Calculated properties

MEAM (force field) predicts that the (100) face of D022 CrNi3 (5.2 Å film) (remark: not the ground state) has a surface formation energy of 1.93 J m⁻².
DFT (PBE) gives a neutral N vacancy in Ti3CN2 (P-3m1) (24-atom cell, from the pure elements) an E_form of 2.47 eV.
DFT (PBEsol) gives WCr2Si6 (C222) an arithmetic mean of the Voigt and Reuss shear moduli of 160.6 GPa, a VRH-averaged elastic modulus E of 386.4 GPa, an isotropic Poisson ratio (VRH) of 0.203, a vL (polycrystal) of 7.921 km s⁻¹ and a transverse elastic wave velocity in the polycrystal of 4.835 km s⁻¹.
DFT (PBEsol) predicts that the (100) surface of Cs2FI (P4/mbm) (4.4 Å film) has a surface formation energy of 0.13 J m⁻².
DFT (PBEsol) predicts that the (010) face of Fe3CoPdNi (Cm) (3.6 Å film) has a surface formation energy of 2.50 J m⁻².
DFT-LDA gives N at the O position (site 4 of 4) in BST50 (Cm) (16.7% N) a total spin moment ms of the cell of 1 μB and a highest spin magnetic moment among all atomic sites of 0.281 μB.
DFT (PBE) gives NaKCl2 (R-3m) a calculated maximum bandgap in the neighbourhood of the Fermi energy of 4.957 eV and a calculated energy gap between occupied and unoccupied states of 4.957 eV.
DFT (PBEsol) gives the (010) face of Cd3HgTe4 (Cm) (4.6 Å film) a mean distance to the closest neighbouring atom of 2.739 Å, a distance between the top and bottom atomic planes of the slab of 2.838 Å and a shortest nearest-neighbor distance of 2.736 Å.
DFT (PBE) gives Au substituting for Cd in CsCdF3 (R-3m) (under +3% of biaxial strain in the (111) plane (on the ordered crystal's own axes), 14.3% Au) a total spin moment ms of the cell of 0.999 μB and a highest spin magnetic moment among all atomic sites of 0.593 μB.
DFT (PBEsol) gives Hf2CN (R-3m) a density of electronic states g(E) within roughly 0.4 eV on either side of the Fermi level of 0.212 states/eV per atom.
DFT (PBE) gives C at the N position in InBNSb (R3m) (1 in 7) a density of electronic states g(E) within roughly 0.4 eV on either side of the Fermi level of 0.115 states/eV per atom.
HSE06@PBE gives the (010) surface of Al3PAsSb (Cm) (8.2 Å film) a calculated lowest direct bandgap of 1.958 eV.
r2SCAN meta-GGA predicts that Ta at the Ti position in 1T-titanium diselenide (under -3.6% of biaxial strain in the (0001) plane, 1 in 9) (remark: doubtful: it includes the strain energy of another functional's geometry) has a ΔE_sub of 0.99 eV.
r2SCAN+D3(BJ) predicts that a 2D slab of BiSbSTe2 (R3m) (3 layers) (remark: doubtful) has an ionisation energy of 3.96 eV.
SevenNet-0 (machine-learned potential) predicts that a neutral Pd-on-Zn antisite defect in Li2Pd4ZnSn (R-3m) (32-atom cell, from the pure elements) has an E_form of 1.25 eV.
revPBE+D3(BJ) predicts that the (11-20) face of 2H-gallium antimonide (8.6 Å film) has an E_vac − E_CBM of 3.71 eV. Experiment gives GaSb (F-43m) an electron affinity of 4.06 eV (approximate value).
DFT (PBE) predicts that the (100) face of hafnium titanate (I-4m2) (7.8 Å film) has a surface formation energy of 0.64 J m⁻².
SevenNet-l3i5 (machine-learned potential) predicts that Al4P3As (R3m) has a volume per atom of 21.4 Å^3/atom.
PET-MAD-S 1.6+D3(BJ) (machine-learned potential) gives B1 potassium chloride a volume per atom of 30.3 Å^3/atom. Experiment gives it a volume of 30.94 Å³/atom (diffraction).
vdW-DF-cx predicts that Sn substituting for Mo (site 1 of 2) in MoSSe (P-1) (1 in 8) (remark: doubtful: it includes the strain energy of another functional's geometry) has a ΔE_sub of 4.90 eV.
PET-OMat-S (machine-learned potential) gives RuCoNiAl6 (P3m1) a volume per atom of 15.7 Å^3/atom.
DFT (PBEsol) predicts that TiTaC2 (R-3m) has a density of electronic states g(E) within roughly 0.2 eV on either side of the Fermi level of 0.297 states/eV per atom and an average vF of 6.732 10⁵ m/s.
r2SCAN meta-GGA predicts that PtAu (P-6m2) has an E_f of 0.05 eV/atom.
SevenNet-0 (machine-learned potential) gives YScN2 (P3m1) a B0 of 181 GPa.